DFT results

## intermetallic ZnBi₂ (P6/mmm)
PBEsol results
volume: 27.5 Å³ per atom

## F4 H2 Hg1 (C2/m)
rev-vdW-DF2 results
volume: 12.1 Å³ per atom

## Mg5HgS4Se2 (P3m1)
PBEsol results
volume: 24.2 Å³ per atom

## D019 Ni₃Sn, +3% [112̄0] uniaxial strain
r²SCAN results
volume: 12.7 Å³ per atom
lab value: unstrained Ni3Sn (P63/mmc): volume = 12.89 Å³/atom (diffraction)